DFT results

OFR2 predicts that germanium substituting for tin in α-tin monoxide (1 of 16 replaced) (remark: doubtful: it includes the strain energy of another functional's geometry) has a substitution energy of 0.57 eV.
r2SCAN+SOC predicts that tin substituting for copper (site 2 of 3) in Sr4Cu3Ga in #25 (1 of 12 replaced) (remark: doubtful: it includes the strain energy of another functional's geometry) has a substitution energy of -1.47 eV.
HSE06+D3(BJ) predicts that Br substituting for Te (site 3 of 5) in Sb4SeTe5 in Cm (1 in 15) (remark: doubtful: it includes the strain energy of another functional's geometry) has a substitution energy of -0.26 eV.
GGA-PBEsol predicts that BaSr4Ca8(100) in #12 (18.9 Å slab) has an electronic DOS in a window of about ±0.2 eV centered on the Fermi energy of 1.416 states/eV per atom.
As measured, bulk Lu2Si2O7 (C2/m) has an optical gap of 7.15 eV (10 K, exciton peak in synchrotron VUV luminescence excitation). GGA-PBEsol predicts that a (010) slab of Lu2Si2O7 (lutetium pyrosilicate) in #14 (10.6 Å slab) has a calculated Eg of 4.01 eV.
PET-OMat-S (machine-learned potential) gives P substituting for Te in KMgTlSiTe4 in I222 (1 in 16) a substitution energy of 1.25 eV.
SCAN+rVV10 gives selenium substituting for silver in stannite-type silver zinc tin sulfide (1 of 10 replaced) (remark: doubtful: the moment doesn't fit the electron count, so bands are partly filled on this k-mesh) a calculated maximum gap around the Fermi energy of 0.348 eV and a calculated HOMO-LUMO energy gap ΔEHL of 0.000 eV.
HISS gives BaVAsO6(11-20) in #149 (5.0 Å slab) a conduction band minimum below the vacuum level of 3.99 eV.
optPBE-vdW gives IrNi4(100) in #87 (8.4 Å slab) an electronic DOS in a window of about ±0.2 eV centered on the Fermi energy of 1.698 states/eV per atom, a degree of spin polarisation around EF of -21.12 % and a highest spin moment of any atom of 0.653 μB.
WC predicts that La2AsSb in P63/mmc has an electronic DOS in a window of about ±0.2 eV centered on the Fermi energy of 0.193 states/eV per atom.
r²SCAN gives phosphorus substituting for oxygen in antiperovskite Ba3SnO (1 of 8 replaced) a cell length a of 5.551 Å, an average of the 6 shortest interatomic distances from the doping site of 2.947 Å and a relative change in volume per atom of 4.718 %.
GGA-PBEsol gives Ba4Sr4Ca5(100) in #87 (14.8 Å slab) an electronic DOS in a window of about ±0.2 eV centered on the Fermi energy of 1.425 states/eV per atom.